Simulation summary

HfZrS4 (P-3m1) was studied in PBE+D3(BJ) (remark: without LO-TO splitting), where its highest zone-center phonon frequency equals 346 cm-1.
rhombohedral Bi2Se3 (No. 166) (+3% biaxial strain in the (0001) plane) was studied in PET-OMat-S+D3(BJ) (machine-learned potential) (remark: without LO-TO splitting), where its highest zone-center phonon frequency equals 161 cm-1. In the lab, unstrained Bi2Se3 (R-3m) shows a highest zone-centre phonon of 173 cm⁻¹ (Raman).
Ru3GdSi2 (No. 191) was studied in MACE-MPA-0 (machine-learned potential) (remark: without LO-TO splitting), where its highest zone-center phonon frequency equals 393 cm-1.
A 2D sheet of GaSe (+1.6% uniaxial strain along a shortest lattice vector) was studied in DFT-PBEsol (remark: without LO-TO splitting), where its highest zone-center phonon frequency equals 310 cm-1.
NaBCl4 (No. 63) was studied in DFT-PBEsol (remark: without LO-TO splitting), where its highest zone-center phonon frequency equals 685 cm-1.
Within DFT-r2SCAN, Al3P2As (No. 156) (on the lattice of Ga3P2As) (remark: without LO-TO splitting) is found to have a highest zone-center phonon frequency of 449 cm-1.
Au3CsNI (No. 156) was studied in PET-OMAD-S (machine-learned potential) (remark: without LO-TO splitting), where its highest zone-center phonon frequency equals 513 cm-1.
Within SevenNet-l3i5 (machine-learned potential), SrHfO3 (R3m) (at 5 GPa) (remark: doubtful; without LO-TO splitting) is found to have a highest zone-center phonon frequency of 599 cm-1.
Within GFN1-xTB (tight binding), In6P3As2Sb (No. 156) (remark: without LO-TO splitting) is found to have a highest zone-center phonon frequency of 340 cm-1.
ordered Ga0.5Al0.5P0.25Sb0.75 (No. 6) (+2.25% biaxial strain in the (001) plane, other dimensions held) was studied in DFT-PBEsol (remark: without LO-TO splitting), where its highest zone-center phonon frequency equals 368 cm-1.
Within DFT-PBEsol, Na4H3F (No. 123) (+0.75% shear strain between [110] and [001]) (remark: without LO-TO splitting) is found to have a highest zone-center phonon frequency of 895 cm-1.
zincblende InSb (No. 216) (-1.5% biaxial strain in the (001) plane) was studied in PET-OMat-S (machine-learned potential) (remark: without LO-TO splitting), where its highest zone-center phonon frequency equals 166 cm-1. In the lab, unstrained InSb (F-43m) shows a highest zone-centre phonon of 179.5 cm⁻¹ (300 K, THz-TDS and far-FTIR reflectivity).